Computed values

When Au [Im-3m] is calculated with EAM (force field), the K_0 is 168 GPa. As measured, Au (fcc) has a bulk modulus of 167 GPa (single crystal, 298 K, derived from measured single-crystal elastic constants).
When Al6PAs5 [P3m1, #156] is calculated with SevenNet-l3i5 (machine-learned potential), the K_0 is 68 GPa.
We ran DFT (PBEsol) on Cr [Im-3m] and found that its K_0 is 285 GPa. In the lab, it shows a bulk modulus of 160.2 GPa.
We ran SevenNet-l3i5 (machine-learned potential) on Ag2Cu3 [R-3m] and found that its K_0 is 115 GPa.
We ran GFN1-xTB (tight binding) on hexagonal-diamond Ge [P63/mmc] and found that its K_0 is 70 GPa. In experiments on Ge (Fd-3m), the bulk modulus is 74.9 GPa (298 K).
When GaIn3As3P [Amm2, #38] is calculated with DFT (PBEsol), the K_0 is 61 GPa.
We ran PET-MAD-S 1.6 (machine-learned potential) on rock-salt ScN [Fm-3m] (on the lattice of HfN) and found that its K_0 is 170 GPa. In the lab, ScN (Fm-3m) shows a bulk modulus of 221 GPa (powder, synchrotron XRD in a diamond anvil cell to 53.9 GPa).
We ran MACE-MPA-0 (machine-learned potential) on Ga2CrMn [Fm-3m, #225] and found that its K_0 is 92 GPa.
When CrTaN2 [P-3m1, #164] is calculated with SevenNet-l3i5 (machine-learned potential), the K_0 is 247 GPa.
When CuPTe2 [R-3m] is calculated with PET-OMat-S (machine-learned potential), the K_0 is 68 GPa.
We ran PET-OMat-S (machine-learned potential) on PtPdCo2Ge4 [Pm] and found that its K_0 is 140 GPa.
When Sc3Y2N5 [R-3m, #166] is calculated with PET-OMAD-S (machine-learned potential), the K_0 is 183 GPa.
When zinc blende cadmium sulfide is calculated with PBE+D3(BJ), the K_0 is 60 GPa. Experiment gives CdS (wurtzite, P63mc) a bulk modulus of 62 GPa (298 K).
When VTaNbC3 [C2/m] (C2/m order with 67% unlike pairs) is calculated with PET-OMat-S (machine-learned potential), the K_0 is 290 GPa.
We ran PET-OMat-S (machine-learned potential) on Y3Sc2GaN6 [P3m1] and found that its K_0 is 169 GPa.
When B2 LuAu [Pm-3m] (on the lattice of YAu) is calculated with PET-MAD-S 1.6 (machine-learned potential), the K_0 is 70 GPa.
When Ti [Fm-3m] is calculated with EAM (force field), the K_0 is 99 GPa. Experimentally, Ti (P63/mmc) has a bulk modulus of 105 GPa (polycrystal, 298 K).
We ran DFT-LDA on GeAl2Te4 [R-3m, #166] and found that its K_0 is 39 GPa.
When ilmenite-type magnesium metastannate is calculated with rigid-ion Morse (force field), the K_0 is 150 GPa.
We ran revPBE on Cu [Fm-3m] and found that its K_0 is 127 GPa. In the lab, it shows a bulk modulus of 137.8 GPa.
When beta-MgAgSb is calculated with DFT (PBE), the K_0 is 50 GPa.
When ZrNbCl6 [Fm-3m] is calculated with SevenNet-0 (machine-learned potential), the K_0 is 34 GPa.
When Bi2SnMg [R3m, #160] is calculated with PET-MAD-S 1.6 (machine-learned potential), the K_0 is 29 GPa.
We ran PET-OMat-S+D3(BJ) (machine-learned potential) on In3PAs2 [P6_3mc, #186] and found that its K_0 is 56 GPa.